DFT results

Q: What does r2SCAN give for CsKPdI₃Cl in Pm, #6 (remark: doubtful)?
A: The directional harmonic mean hole mass ⟨1/m_h*⟩⁻¹ is 1.965 m0.

Q: What does LDA give for Y₂AuCu in P4/mmm, #123?
A: The mean atomic volume is 21 A^3/atom.

Task: estimate the PBEsol+DMFT result for ScMnRuSi₂ in I4̄m2, #119.
Answer: highest long-lived on-site d-electron moment in the paramagnetic (PM) phase 2.596 μB and largest equal-time local magnetic moment of any d shell 2.967 μB

Q: What does HSE06 give for LaLuCu2O2S2 in P4mm?
A: The theoretical energy gap is 2.4 eV.

Q: What does HSE06 give for Sc₂IrAg in P4/mmm, #123?
A: The mean density of states in a window of roughly ±0.2 eV centred on E_F is 0.407 states/eV per atom and the avg. Fermi velocity v_F is 5.271 10⁵ m/s.

Task: estimate the r²SCAN+rVV10 result for SnTaS₃Se in P3m1, #156.
Answer: a-axis length 3.562 Å, unit cell dimension c 12.02 Å, mass per unit volume 5.971 g/cm³ and mean nearest-neighbor separation 2.542 Å

Task: estimate the HSE06 result for Al₂GaB₂P₅ in Cm, #8.
Answer: a-axis length 19.03 Å, cell length b 3.561 Å, unit cell dimension c 5.057 Å, mass per unit volume 3.016 g/cm³, mean nearest-neighbor separation 2.116 Å and interaxial angle β in the conventional cell 105.3 deg

Q: What does HSE06 give for CsRbNaAlH₆ in F4̄3m, #216 ((001)-plane biaxial strain: +1%, cell clamped out of plane)?
A: The theoretical energy gap is 3.1 eV.

Q: What does r²SCAN+D3(BJ)-ATM give for zincblende BeTe?
A: The mean atomic volume is 22 A^3/atom.

Q: What does MACE-MPA-0 (machine-learned potential) give for La3Tl3Se2STe3 in Cm?
A: The v_t (polycrystal) is 1.556 km s⁻¹ and the elastic-constant Debye temperature T_D is 156.9 K.

Experiment gives Al2Ge2O7 (C2/c) a volume of 11.39 Å³/atom (diffraction).
Q: What does r2SCAN give for Al₂Ge₂O₇ in C2/m, #12?
A: The mean atomic volume is 11 A^3/atom.

Task: estimate the LDA result for NOCl in P21/c (at 6 GPa) (remark: without LO-TO splitting).
Answer: highest phonon wavenumber at q = 0 (without LO–TO splitting) 1855 cm-1

Q: What does LDA give for GeSi₂ in I4₁/amd, #141 ((001) biaxial strain, ε = +1.6%)?
A: The mean atomic volume is 21 A^3/atom.

Q: What does r2SCAN give for ordered Cs₀.₅Li₀.₅I in P4/nmm, #129 (+3% [001] uniaxial strain, lateral dimensions fixed)?
A: The theoretical smallest direct gap is 4.490 eV.

Q: What does PBEsol give for ordered KTe₀.₅Se₁.₅ in Cc, #9 (lattice fixed to that of K₂TeS₃)?
A: The theoretical smallest direct gap is 1.845 eV.

Task: estimate the r2SCAN result for AlTiTa in P4/nmm, #129.
Answer: ρλ figure of merit for c-axis transport 44.85 10⁻¹⁶ Ω m²

When Zr2CuSb3 (P-4m2) is measured, the volume is 22.51 Å³/atom (diffraction).
Task: estimate the r2SCAN result for Zr₂CuSb₃ in P4̄m2, #115.
Answer: mean atomic volume 22 A^3/atom

As measured, unstrained AlSb (F-43m) has a smallest direct gap of 2.15 eV.
Task: estimate the HSE06 result for AlSb in F4̄3m, #216 ((111) biaxial strain, ε = -2%).
Answer: theoretical smallest direct gap 2.277 eV

Q: What does WC give for YZnGa2 in P4/mmm?
A: The formation energy from the elements is -0.5 eV/atom.

Q: What does HSE06 give for Ta₂GaC MAX phase in P6₃/mmc, #194 (uniaxial strain ∥ [11̄00]: +2.4%)?
A: The mean atomic volume is 14 A^3/atom.

Q: What does PBEsol give for Fr₄Ag₃AuS₄ in C2/m, #12?
A: The K_0 is 9 GPa.

Task: estimate the PBEsol result for Cu₂NiSiO₄ in P2/m, #10 (uniaxial strain ∥ [001]: -0.8%) (remark: without LO-TO splitting).
Answer: highest phonon wavenumber at q = 0 (without LO–TO splitting) 779 cm-1

Q: What does HSE06 give for KGeO₃ in P4mm, #99 (remark: without LO-TO splitting)?
A: The highest phonon wavenumber at q = 0 (without LO–TO splitting) is 807 cm-1.

Q: What does RPA@r²SCAN give for NaAgF₂ in P6₃/mmc, #194?
A: The formation energy from the elements is -2.0 eV/atom.